| compound | space group | case | measured | functional | remark | result |
|---|---|---|---|---|---|---|
| ZrTa2IrSi4 | Pm | - | - | DFT-PBEsol | - | DOS near EF (about ±0.2 eV) 0.490 states/eV per atom |
| TaVN2 | Cm | - | - | DFT (r2SCAN) | - | DOS near EF (about ±0.2 eV) 0.399 states/eV per atom |
| trigonal Se | P3121 | - | smallest direct gap = 1.95 eV (at an unstated temperature) | hybrid DFT (HSE06) | - | calculated lowest direct band-gap energy E_dir 1.971 eV |
| NiAg2Al5 | #25 | -1.2% biaxial strain in the (001) plane | - | DFT-PBE | - | DOS near EF (about ±0.2 eV) 0.380 states/eV per atom |
| 6H-silicon carbide | #186 | +1.5% uniaxial strain along [0001] | unstrained SiC (6H, P63mc): electron mass = 0.69 m_e | DFT-PBEsol | doubtful: the k-points may have missed a band edge, or a crossing of bands | conduction-band effective mass 0.50 m_e |
| HfB | Fm-3m | on the lattice of HfC | - | PET-OMat-S (machine-learned potential) | - | longitudinal sound velocity vl (polycrystalline) 6.002 km/s; polycrystalline transverse sound velocity 3.300 km/s; Debye temperature derived from elastic moduli 471.5 K |
| L1₂-ordered Pt3Ag | - | +1.5% biaxial strain in the (110) plane, other dimensions held | - | DFT-PBEsol | without LO-TO splitting | top zone-centre optical mode 195 cm^-1 |
| orthorhombic perovskite SZO | #62 | - | - | DFT-PBEsol | - | conduction-band effective mass 0.68 m_e |
| TlCu2Br3 | #63 | - | - | HSEsol | - | calculated band gap 3.1 eV |
| cubic BTO | - | - | band gap = 3.41 eV (thermal gap from high-temperature equilibrium conductivity (above 600 C), conductivity minimum vs PO2) | revPBE | - | calculated lowest direct band-gap energy E_dir 1.842 eV |
| Pb2SbTaO6 | #38 | - | - | DFT (LDA) | - | conduction-band effective mass 0.55 m_e |
| InGaP2 | P3m1 | -2.4% biaxial strain in the (0001) plane | unstrained Ga0.5In0.5P (alloy, F-43m): band gap = 1.9 eV (298 K, direct, random alloy (disordered Ga/In)) | HSE06@PBE | - | calculated band gap 1.6 eV |
| TiHfO4 | Pnc2 | on the lattice of SnHfO4 | - | DFT-PBEsol | without LO-TO splitting | top zone-centre optical mode 741 cm^-1 |
| ordered EuS0.5Te0.5 | #123 | - | - | PW91 | doubtful | DOS near EF (about ±0.2 eV) 0.594 states/eV per atom; electron spin polarization in an energy window around EF 84.61 % |
| Ga7Te10 | #155 | - | - | DFT-PBEsol | - | hole conductivity effective mass (directional harmonic mean) 1.534 m_e |
| ordered Sb2Se0.5Te2.5 | - | ultrathin sheet, +2% biaxial strain in its plane | - | RPBE | - | ionisation energy 4.8 eV |
| HgCdC2O6 | R-3 | - | - | HSE06+D3(BJ) | - | calculated band gap 3.1 eV |
| Al2SeS | P63mc | - | - | PBE+D3(BJ) | - | conduction-band effective mass 0.49 m_e |
| Y2AlP3 | P-6m2 | - | - | DFT-PBEsol | - | D_calc 4.032 g/cm3; avg. NN distance rNN 2.709 Å; a-axis length 3.797 Å; length of lattice vector c 9.820 Å; avg. NN distance at the Al site (6 neighbors) 2.630 Å |
| CdZnSnO4 | Imma | - | - | DFT-PBEsol | - | calculated band gap 0.4 eV |
| Mg2TiZrO6 | #146 | - | - | DFT-PBEsol | - | E_f -3.1 eV/atom |
| MoCrSi2 | #4 | -0.8% biaxial strain in the (100) plane | - | DFT-PBEsol | - | DOS near EF (about ±0.2 eV) 0.877 states/eV per atom; E_strain 2.364 meV/atom; mean in-plane stress σ∥ (positive = tensile) -3.673 GPa |
| CaCd2S3 | #65 | on the lattice of SrCd2S3 | - | WC | - | DOS near EF (about ±0.2 eV) 0.175 states/eV per atom |
| RbOs2O6 | Fd-3m | -1.5% biaxial strain in the (001) plane | unstrained RbOs2O6 (Fd-3m): volume = 14.34 Å³/atom (2 K, diffraction) | DFT-PBEsol | - | average volume per atom 14 Å³ per atom |